Simulation summary

We ran PBEsol on half-Heusler FeSbTa (F-43m) and found that its static relative permittivity is 35.6.
We ran LDA on hexagonal ordered GaTe0.5Se0.5 (P-6m2) and found that its V/N is 26.2 Å^3/atom.
When tetragonal ordered Hf0.5Zr0.5O2 (I-4m2) is calculated with MACE-MPA-0 (machine-learned potential), the V/N is 14.6 Å^3/atom.
We ran revPBE on α-Sn and found that its V/N is 37.4 Å^3/atom. Experiment gives it a volume of 34.19 Å³/atom (diffraction).
When tetragonal CrF7K3 (P4/mbm) is calculated with PBE+U, the heat of formation is -2.96 eV atom⁻¹.
When monoclinic ordered Sn0.5Ge0.5 (C2/m) (biaxial ε∥ = +1.5%, (001) plane) is calculated with GFN1-xTB (tight binding) (remark: without LO-TO splitting), the highest optical phonon frequency at Γ is 215 1/cm.
When tetragonal Ni4P2Tm (P42/mnm) is calculated with PBE, the heat of formation is -0.85 eV atom⁻¹.
We ran r²SCAN on A15 BiNb3 and found that its calculated VBM–CBM gap is 0.00 eV. In the lab, it shows a band gap of 0 eV (A15, a metal, no gap).
We ran SevenNet-l3i5+D3(BJ) (machine-learned potential) on trigonal CaMg2N2 (P-3m1) and found that its isotropic shear modulus μ (Hill approximation) is 75.47 GPa, its Young's modulus (Voigt–Reuss–Hill average) is 185.6 GPa, its single-crystal elastic constant C11 is 220.0 GPa, its single-crystal elastic constant C12 is 74.86 GPa, its single-crystal elastic constant C13 is 60.44 GPa and its single-crystal elastic constant C33 is 200.0 GPa.
When GeSn2N4 (Pm) is calculated with PBE, the electron band mass is 0.14 mₑ.
We ran SevenNet-0 (machine-learned potential) on rhombohedral BiLiO2 (R-3m) and found that its V/N is 13.7 Å^3/atom. Experiment gives BiLiO2 (Ibam) a volume of 14.51 Å³/atom (diffraction).
When monoclinic Al2CuPt (P2/m) (biaxial ε∥ = +3%, (001) plane) is calculated with LDA, the density of states within about 0.2 eV of the Fermi energy is 0.350 states/eV per atom, the average vF is 7.073 10⁵ m/s, the E(ε) − E(0) is 21.42 meV per atom and the avg. in-plane stress (+ = tension) is 7.932 GPa.